Simulation summary

PdPt3S4 [Fmmm], neutral vacancy on the sulfur sublattice, 24-atom host supercell, chemical potentials taken from the elemental phases by GGA-PBEsol → defect formation energy 3.54 eV
(111) L12 FeNi3 surface, 6.0 Å slab by GGA-PBEsol → work function 5.18 eV
(010) In3Al2GaP3As3 surface [Cm], 18.4 Å slab by DFT-LDA → ionization energy 5.29 eV
(110) tin disulfide surface [I-42d], 13.6 Å slab by GGA-PBEsol → ionization energy 6.49 eV; vs experiment: SnS2 (P-3m1): ionisation energy 6.54 eV
(100) magnesium oxide surface [P42/mnm], 11.1 Å slab by r2SCAN+D4 → electron affinity 2.18 eV; vs experiment: MgO (rocksalt, Fm-3m): electron affinity 0.85 eV (300 K)
alpha-cristobalite SiO2 [P41212] by MACE-MPA-0 (machine-learned potential) → volume 15.5 Å³/atom; vs experiment: volume 14.11 Å³/atom (10 K, diffraction)
PdCu7 [Pmmm], neutral Cu-on-Pd antisite, 32-atom cell, Pd-rich by MACE-MPA-0 (machine-learned potential) → defect formation energy 0.28 eV
ditantalum silicide [I4/mcm] by MACE-MPA-0 (machine-learned potential) → energy of formation -0.57 eV/atom; vs experiment: formation enthalpy -125.6 kJ/mol, or -0.4339 eV/atom (tetragonal)
WZ aluminum arsenide by GGA-PBEsol → energy of formation -0.43 eV/atom; vs experiment: AlAs (zincblende, F-43m): formation enthalpy -116.3 kJ/mol (300 K)
Li2HfMoO6 [R3], niobium substituting for molybdenum, 1-in-4 replacement by GGA-PBE → calculated widest gap near the Fermi level 2.415 eV, calculated gap between filled and empty levels 0.000 eV
orthorhombic iron diselenide by r²SCAN → calculated widest gap near the Fermi level 0.786 eV, calculated gap between filled and empty levels 0.786 eV; vs experiment: band gap 0.9 eV
(110) CoAgAl2 surface [P4/mmm], 4.1 Å slab by DFT-LDA → net moment 0.15 μB/atom
ordered Ge0.75Sn0.25 [P3m1], aluminum substituting for germanium (next to 1 Ge and 3 Sn), 1-in-27 replacement by GGA-PBE → substitution energy 0.32 eV
boron phosphide [P63/mmc], freestanding sheet, 1-layer-thick film by DFT-LDA → calculated band gap 0.81 eV; vs experiment: bulk BP (adamantine, F-43m): band gap 2.0 eV (300 K)
ordered Hf0.2Zr0.4Ti0.4N [R-3m], carbon substituting for nitrogen (next to 6 Ti), C doping level: 20% by revTPSS → density of states within about 0.4 eV of the Fermi level 0.320 states/eV per atom
(11-20) ordered GaP0.5As0.5 surface [P3m1], 7.8 Å slab by GGA-PBEsol → surface energy 0.66 J/m2
(110) RhTaO4 surface [I41md], 4.7 Å slab by revTPSS → electron affinity 6.13 eV
GeSi4C5 [P3m1], Sb substituting for Ge, 1 in 4 by PBE+D3(BJ) (remark: doubtful: it includes the strain energy of another functional's geometry) → substitution energy 3.26 eV
K2RhF6 [P-3m1], (10-10) surface, 4.9 Å film by GGA-PBEsol → mean distance to the nearest neighbour 2.090 Å, distance between the film's outermost nuclei 3.099 Å, shortest distance between two atoms 1.901 Å
InGa2AlP4 [C2] by GFN1-xTB (tight binding) → volume 22.9 Å³/atom
Co2P [Pnma], (001) surface, 9.8 Å film by PET-OMat-S (machine-learned potential) → surface energy 1.81 J/m2
MgCdZnO3 [P3m1] by GGA-PBE → mean electron mass 0.17 m_e
Sr3HfTi2O9 [Cmmm], Ga substituting for Ti, 1 in 4 by GGA-PBEsol → lattice constant a 5.595 Å, lattice constant b 16.78 Å, lattice constant c 3.993 Å, mean distance from the doped site to its 6 nearest neighbours 1.987 Å, change in volume per atom 0.147 %
(100) Ni2MnGa surface [I4/mmm], 5.6 Å slab by vdW-DF-C09 (remark: doubtful: it includes the strain energy of another functional's geometry) → surface energy 2.51 J/m2